Calculated properties

With EAM (force field), we obtain for Pt5Ni4Co in No. 123 (+1.8% [110]/[001] shear strain) an energy relative to the unstrained cell of 1.137 meV/atom and a shear stress of 1.599 GPa.

With M06-2X, we obtain for InGaS3 in No. 169 a calculated band gap of 5.76 eV. As measured, it has a band gap of 2.73 eV (imaging spectroscopic ellipsometry).

Calculations on MnGeTe3 in No. 148 ((10-10)-layered antiferromagnetic order) with HSE yield a largest spin moment on one atom of 4.082 μB.

Calculations on MnN2O2 in No. 164 with rev-vdW-DF2 yield a volume of 12.3 Å³ per atom.